Simulation summary

* zinc-blende AlP in F-43m, on the r2SCAN structure: G0W0 from r²SCAN calculated band-gap energy 2.65 eV; vs measured: band gap = 2.45 eV (300 K, indirect absorption edge)
* HoFeO3 in Pnma: r²SCAN+rVV10 (remark: 4f moments left out) spin magnetic moment of Fe 3.79 μB; vs measured: ordered moment = 4.6 μB (for Fe, neutron diffraction)
* Cd4As2Br3 in Pa-3: r²SCAN+rVV10 formation energy from the elements -0.61 eV/atom
* α-NaFeO2-type BiKSe$_{2}$: HSEsol average volume per atom 29.5 A^3/atom; vs measured: volume = 30.22 Å³/atom (298 K, diffraction)
* spinel Ni$_{3}$S$_{4}$: r²SCAN cohesion energy 4.15 eV/atom
* Th3P4-type La$_{3}$S$_{4}$: r²SCAN, Reuss's bound at 300 K B$_{0}$ 73 GPa; vs measured: bulk modulus = 74 GPa
* hexagonal close-packed Tl: B3LYP B$_{0}$ 23 GPa; vs measured: bulk modulus = 35.9 GPa (300 K)
* tiemannite (HgSe): SCAN isotropic modulus of rigidity 14.1 GPa, tensile modulus (isotropic) 38.8 GPa, isotropic Poisson ratio ν 0.375, elastic constant C$_{11}$ 62.0 GPa, elastic constant C$_{12}$ 46.8 GPa, elastic constant C$_{13}$ 46.8 GPa; vs measured: shear modulus = 14.8 GPa (isotropic average of measured elastic constants), Poisson's ratio = 0.361 (isotropic average of measured elastic constants), C11 = 61 GPa (300 K), C12 = 46.4 GPa (ultrasonic)
* AlB2-type VB$_{2}$: revPBE magnetic moment per atom 0.00 μB per atom
* zabuyelite (Li$_{2}$CO$_{3}$): HSE06 calculated band-gap energy 7.28 eV; vs measured: optical gap = 7.5 eV (roughly, between 7.1 and 7.6 eV by the onset's assumed shape, at 295 K, by reflection electron energy loss spectroscopy)
* rock-salt CsH: B3LYP formation energy from the elements -0.25 eV/atom; vs measured: formation enthalpy = -54.2 kJ/mol (at 298 K, from a table of recommended values)
* TmAu3 in Pmmn: r²SCAN+D4 average volume per atom 18.9 A^3/atom; vs measured: volume = 18.83 Å³/atom (diffraction)
* hcp Ho in P63/mmc: B3LYP average volume per atom 32.4 A^3/atom; vs measured: volume = 31.12 Å³/atom (diffraction)
* Co3Sn2S2 in R-3m: r²SCAN+D4 unit-cell parameter a 5.338 Å, lattice constant c 12.964 Å; vs measured: a = 5.359, c = 13.115 Å (rhombohedral shandite-type, 10 K, hexagonal setting, neutron powder diffraction)
* NbFeSb in F-43m: rVV10 unit-cell parameter a 6.005 Å; vs measured: a = 5.95 Å (half-Heusler, ceramic)
* spinel Cr$_{2}$NiO$_{4}$ in Fd$\bar{3}$m, #227: LDA isotropic modulus of rigidity 43.9 GPa, tensile modulus (isotropic) 123 GPa, isotropic Poisson ratio ν 0.406, elastic constant C$_{11}$ 264 GPa, elastic constant C$_{12}$ 195 GPa, elastic constant C$_{13}$ 195 GPa; vs measured: C11 = 252 GPa (spinel), C12 = 140 GPa (spinel)
* filled skutterudite Fe$_{4}$PrP$_{12}$: BLYP average volume per atom 15.0 A^3/atom; vs measured: volume = 14.03 Å³/atom (diffraction)
* YNiSb in F-43m: rVV10 unit-cell parameter a 6.410 Å; vs measured: a = 6.312 Å (diffraction)
* AgTlTe$_{2}$ in I$\bar{4}$m2, #119: HSE06 unit-cell parameter a 3.597 Å, lattice constant c 17.920 Å; vs measured: a = 3.92, c = 15.22 Å (diffraction)
* alpha-Cr$_{2}$O$_{3}$: PBE+D3 isotropic modulus of rigidity 99.6 GPa, tensile modulus (isotropic) 259 GPa, isotropic Poisson ratio ν 0.299, elastic constant C$_{11}$ 312 GPa, elastic constant C$_{12}$ 135 GPa, elastic constant C$_{13}$ 178 GPa; vs measured: shear modulus = 123.2 GPa (α-Al2O3 type (trigonal), single crystal, 293 K, Hill average, ultrasonic pulse), Young's modulus = 276 GPa (probably elevated), Poisson's ratio = 0.266 (isotropic average of measured elastic constants), C11 = 374 GPa (single crystal), C12 = 148 GPa (single crystal), C13 = 175 GPa (single crystal)
* hcp Hf in P6$_{3}$/mmc, #194: rev-vdW-DF2 longitudinal wave velocity v$_{l}$ 3.71 km s⁻¹, shear-wave speed 2.02 km s⁻¹, θ$_{D}$ 239 K; vs measured: longitudinal speed of sound = 3.86 km/s (ultrasonic), transverse speed of sound = 2000 m/s, or 2 km/s (hcp), Debye temperature = 248 K (calorimetric, from low-temperature specific heat, high-purity sample)
* rock-salt YbS: LAK (remark: without LO-TO splitting) highest Γ-point phonon frequency 212 cm⁻¹; vs measured: zone-centre TO phonon = 203 cm⁻¹ (77 K, IR)
* B2 AgY: LDA unit-cell parameter a 3.539 Å; vs measured: a = 3.619 Å (300 K)
* alpha-FeP$_{4}$: HSEsol formation energy from the elements -0.36 eV/atom
* HgYCsSe$_{3}$ in Cmcm, #63: HSE06+D3 calculated band-gap energy 2.41 eV; vs measured: band gap = 2.54 eV (single crystal, (001) face, single-crystal optical absorption)
* L21 GaVCo$_{2}$: revTPSS magnetic moment per atom 0.50 μB per atom; vs measured: saturation moment per atom = 0.5 μB (2 K, vibrating sample magnetometry)
* hexagonal TiB$_{2}$: optB88-vdW formation energy from the elements -1.06 eV/atom; vs measured: formation enthalpy = -328 kJ/mol (298 K, calorimetry)
* scheelite-type NaIO$_{4}$: HSE06 unit-cell parameter a 5.378 Å, lattice constant c 11.985 Å; vs measured: a = 5.32, c = 11.93 Å (scheelite type)
* Mn$_{3}$O$_{4}$ in I4$_{1}$/amd, #141: PBEsol (remark: the highest of several in any direction) LO phonon frequency at Γ 619 cm⁻¹
* wulfenite (PbMoO4) in I41/a: r²SCAN+D3 (remark: D3 may have made this false) ε$_{∞}$ 4.99
* c-BN: revPBE B$_{0}$ 362 GPa; vs measured: bulk modulus = 369 GPa (cubic)
* SnHf$_{2}$C MAX phase in P6$_{3}$/mmc, #194: r²SCAN B$_{0}$ 147 GPa; vs measured: bulk modulus = 169 GPa (MAX phase)